Computed values

crystal, symmetry, system, method, remark, result, measured
ordered Li3Cd0.5Zn0.5, #166, "-3.6% biaxial strain in the (0001) plane, other dimensions held", PBEsol, -, mean density of states in a window of roughly ±0.2 eV centred on EF 0.417 states/eV per atom; strain energy 10.20 meV/atom; average in-plane stress (σxx + σyy)/2 (tensile > 0) -2.772 GPa, -
Cl4Hf, #13, +0.5% uniaxial strain along [001], LDA, doubtful: the differences between the cells may be largely numerical noise or rounding, electron effective mass m* 2.59 m0, -
S2Se2SnTi, #156, -, PBE, doubtful: it includes the strain energy of another functional's geometry, formation energy -0.7 eV/atom, -
Nb3S8V3, #6, +2.4% biaxial strain in the (100) plane, WC, -, computed band-gap energy 0.0 eV, -
OPtTe, #156, -, PBEsol, -, unit-cell edge length a 3.628 Å; c-axis lattice parameter 4.204 Å; mass density 11.73 g/cm3; ⟨dNN⟩ 2.402 Å, -
CSi, #51, -, r2SCAN+D3(BJ), -, mean density of states in a window of roughly ±0.2 eV centred on EF 0.125 states/eV per atom, -
Ti, Fm-3m, -, PBE, -, cell volume per atom 17 Å³ per atom, Ti (P63/mmc): volume 17.66 Å³/atom (diffraction)
SnWO5, I4mm, at 9 GPa, PBE, -, unit-cell edge length a 5.307 Å; c-axis lattice parameter 8.730 Å; mass density 5.167 g/cm3; ⟨dNN⟩ 1.842 Å; minimum first-shell coordination distance d_min of Sn 1.957 Å; longest Sn–neighbour distance in the first coordination sphere 1.969 Å, -